Simulation summary

## Nb<sub>4</sub>Ru<sub>2</sub>Mo<sub>3</sub> (P-3m1, trigonal)
DFT-HSE06 results
remark: doubtful: it includes the strain energy of another functional's geometry
E<sub>form</sub>: -0.26 eV per atom

## BaReF<sub>6</sub> (R-3m, rhombohedral)
SevenNet-0 (machine-learned potential) results
bulk modulus K: 48 GPa

## LiTiPtGa (F-43m, cubic)
TASK results
electron band mass: 0.72 m_0

## CaPb<sub>2</sub>O<sub>5</sub> (C2/c, monoclinic)
DFT-r2SCAN results
electron band mass: 0.24 m_0

## Sr2YBiO2Te3 (Cm), +1.2% biaxial strain in the (001) plane
DFT-HSE06 results
a-axis length: 14.50 Å
unit-cell edge length b: 4.332 Å
unit cell dimension c: 9.621 Å
density ρ: 5.747 g/cc
average distance from each atom to its closest neighbor: 2.497 Å
min. Y–1NN distance: 2.034 Å

## TiNb2Si2 (P4/mbm)
MS-B86bl results
DOS within ~0.2 eV of E<sub>F</sub>: 0.267 states/eV per atom

## C<sub>2</sub>H<sub>6</sub>Cl<sub>5</sub>TaTe (Cmc2<sub>1</sub>, orthorhombic), at 2 gigapascals
rVV10 results
softest optical mode frequency at q = 0 (negative if unstable): 10.63 cm-1

## Cd2Hg4S3Se3 (P3m1), +3.6% biaxial strain in the (0001) plane
DFT-r2SCAN results
strain perpendicular to the (0001) plane: -3.171 %

## AsSe (P2<sub>1</sub>/c, monoclinic)
PET-OMAD-S+D3(BJ) (machine-learned potential) results
volume per atom: 22.4 Å^3/atom
measured: volume = 26.63 Å³/atom (diffraction)

## CsRbOsO4 (I-4)
WC results
remark: doubtful: it includes the strain energy of another functional's geometry
E<sub>form</sub>: -1.40 eV per atom

## FeSeO (P2<sub>1</sub>/c, monoclinic), under biaxial strain of -1.2% in the (100) plane
DFT-HSE06 results
longest Se–neighbour distance in the first coordination sphere: 2.373 Å
strain perpendicular to the (100) plane: 0.526 %

## CoNi<sub>3</sub>Ge<sub>2</sub> (P3m1, trigonal)
OFR2 results
remark: doubtful: it includes the strain energy of another functional's geometry
E<sub>form</sub>: -0.21 eV per atom

## Zr<sub>8</sub>OsRu (P-1, triclinic), -0.8% axial strain in the [001] direction
DFT-HSE06 results
volume per atom: 20.7 Å^3/atom

## Zr<sub>2</sub>Co<sub>3</sub>Ni (R-3m, rhombohedral), under biaxial strain of -0.75% in the (10-10) plane
DFT-PBEsol results
volume per atom: 13.1 Å^3/atom

## cubic BaFeO3 (Pm-3m)
DFT-HSE06 results
computed energy band gap: 0.00 eV

## Ba2CoB2O6 (R-3m)
SCAN results
remark: doubtful: the average over energy may be far from the value at the Fermi level itself, and can even change the other way
DOS within ~0.4 eV of E<sub>F</sub>: 0.250 states/eV per atom

## orthorhombic TiNiSi (Pnma), +2% uniaxial strain along [100]
DFT-PBEsol results
DOS within ~0.4 eV of E<sub>F</sub>: 0.532 states/eV per atom
strain energy per atom: 3.527 meV atom⁻¹
stress along the uniaxial loading direction (positive for tension): 4.600 GPa

## Ti<sub>2</sub>Ta<sub>2</sub>S<sub>5</sub>Se<sub>3</sub> (P3m1, trigonal), at 3 gigapascals
r2SCAN+D3(BJ) results
a-axis length: 3.389 Å
density ρ: 6.226 g/cc
average distance from each atom to its closest neighbor: 2.455 Å
average of the 6 shortest interatomic distances from the Ti site: 2.456 Å

## MnFe<sub>3</sub>PtNi (Pmm2, orthorhombic)
DFT-HSE06 results
net spin moment: 2.32 Bohr magnetons per atom

## monoclinic Ca2O6RuSb (C2/m, #12), in the unit cell of Ca2RuBiO6
DFT-HSE06 results
computed energy band gap: 1.51 eV

## In6As5Sb (P3m1)
MACE-MPA-0+D3(BJ) (machine-learned potential) results
bulk modulus K: 54 GPa

## Sc<sub>2</sub>MnRuCo<sub>4</sub>C<sub>2</sub> (I4/mmm, tetragonal)
DFT-r2SCAN results
DOS within ~0.2 eV of E<sub>F</sub>: 0.377 states/eV per atom
spin polarisation near the Fermi level: 6.33 %
largest local magnetic moment (spin contribution): 2.702 μ_B

## C<sub>10</sub>H<sub>6</sub>N<sub>4</sub>O<sub>4</sub> (Fmmm, orthorhombic), at 0.5 gigapascals
r2SCAN+D3(BJ) results
softest optical mode frequency at q = 0 (negative if unstable): 87.81 cm-1

## LaC<sub>2</sub> (C2/m, monoclinic)
DFT-HSE06 results
E<sub>form</sub>: -0.26 eV per atom
measured: LaC2 (I4/mmm): formation enthalpy = -17 kcal/mol (298 K)

## TaPt<sub>6</sub>Sn (P4/mmm, tetragonal), biaxially strained by -4.5% in the (001) plane, cell otherwise fixed
LAK results
DOS within ~0.2 eV of E<sub>F</sub>: 0.495 states/eV per atom

## Ni3Ag5 (Cmmm), spins alternating (100) planes
MS-PBEl results
remark: doubtful
net spin moment: 0.00 Bohr magnetons per atom

## ZnWO4 (P2/c), at 20 GPa
DFT-r2SCAN results
electron band mass: 1.42 m_0

## Co<sub>2</sub>Ni<sub>2</sub>AlSn (Pmc2<sub>1</sub>, orthorhombic)
PET-OMat-S (machine-learned potential) results
softest optical mode frequency at q = 0 (negative if unstable): 75.51 cm-1

## Ba<sub>2</sub>MgSeO<sub>6</sub> (Fm-3m, cubic)
GW (G0W0 from r2SCAN) results
computed lowest direct bandgap: 3.081 eV
median photon energy hν for optical transitions: 11.84 eV

## PbAs<sub>2</sub>S<sub>4</sub> (R-3m, rhombohedral)
DFT-HSE06 results
electron band mass: 0.22 m_0

## MgHg<sub>3</sub>S<sub>2</sub>Se<sub>2</sub> (R3m, rhombohedral), with the lattice vectors of MgPb<sub>3</sub>S<sub>2</sub>Se<sub>2</sub>
DFT-r2SCAN results
average distance from each atom to its closest neighbor: 2.514 Å
average of the 6 shortest interatomic distances from the Hg site: 3.066 Å

## AuAlSnSe<sub>4</sub> (C2, monoclinic), atomic ordering with C2 symmetry
DFT-PBEsol results
E<sub>form</sub>: -0.37 eV per atom